We ran PBE+D3(BJ) on Sb2AlAs3 in P3m1 (remark: doubtful: it relaxed to a cell whose proportions differ from the given one's by over 8%) and found that its cell volume per atom is 28.8 A^3/atom.
We ran PW91 on TaNbV2O10 in Amm2 (+1% biaxial strain in the (001) plane) and found that its cell volume per atom is 16.1 A^3/atom.
We ran SCAN on delafossite copper(I) aluminate in R-3m and found that its cell volume per atom is 9.8 A^3/atom. Experiment gives CuAlO2 (R-3m) a volume of 10.04 Å³/atom (diffraction).
When WSbCl in P-6m2 (pressurized to 1 GPa) is calculated with rev-vdW-DF2, the cell volume per atom is 20.4 A^3/atom.
We ran DFT-PBE on KO4I in I41/a and found that its cell volume per atom is 18.6 A^3/atom. Experimentally, KO4I (I41/a) has a volume of 17.49 Å³/atom (diffraction).
We ran DFT-PBEsol on InScN2 in P4/mmm and found that its cell volume per atom is 11.9 A^3/atom.
When Li4CuCoO4 in P2/m is calculated with DFT-PBE, the cell volume per atom is 9.6 A^3/atom.
When Pt2SSeTe2 in Pm (ε_biax = -2% in the (001) plane) is calculated with optB88-vdW, the cell volume per atom is 22.7 A^3/atom.
When Ge3Si3N8 in Cc (ε_biax = -0.75% in the (001) plane) is calculated with MACE-MPA-0 (machine-learned potential), the cell volume per atom is 11.6 A^3/atom.
When beta-CoAl is calculated with DFT-PBE, the cell volume per atom is 11.6 A^3/atom.
We ran DFT (LDA) on CuGeAl2Te5 in P3m1 and found that its cell volume per atom is 24.1 A^3/atom.
We ran DFT-r2SCAN on MnP-type nickel monosilicide in Pnma (ε_biax = +3% in the (001) plane) and found that its cell volume per atom is 12.3 A^3/atom. In the lab, unstrained NiSi (Pnma) shows a volume of 12.09 Å³/atom (diffraction).